First-principles data

## WCo3CuAl3 [P4mm]
r2SCAN results
DOS near E_F (about ±0.2 eV): 0.737 states/eV per atom
spin polarization near the Fermi level: -36.12 %
maximum local spin moment: 1.901 Bohr magnetons

## NaBaAgSnS4 [I-4]
PBEsol results
remark: without LO-TO splitting
highest-frequency Γ mode without LO–TO splitting: 341 1/cm

## MnRuSi2 [P21]
r2SCAN results
volumetric mass density: 6.908 g/cc
average nearest-neighbour interatomic distance: 2.380 Å
a-axis lattice constant: 4.649 Å
b-axis length: 4.708 Å
cell length c: 4.662 Å
cell angle beta (conventional cell): 91.11 °

## Ag5Al2 [I4/mmm], under 7.5 GPa pressure
r2SCAN results
DOS near E_F (about ±0.2 eV): 0.212 states/eV per atom

## Ti3Co2PtSi3 [Cm], +1% uniaxial deformation along [001]
EV93 results
DOS near E_F (about ±0.2 eV): 0.700 states/eV per atom

## K2TlNbO4 [I-42m]
HSE06 results
calculated smallest valence-to-conduction band gap at the same k-point: 4.920 eV

## Cd3Mg3S4Se2 [C2/m]
PBEsol results
heat of formation: -0.9 eV per atom

## SrRuO3 [I4/mcm], at 4.5 GPa
LDA+SOC results
DOS near E_F (about ±0.2 eV): 0.738 states/eV per atom
maximum local spin moment: 0.783 Bohr magnetons
magnitude of the largest atomic orbital magnetic moment: 0.016 Bohr magnetons
lab value: SrRuO3 (Pnma) at ambient pressure: ordered moment 1.4 μB (for Ru, neutron powder diffraction)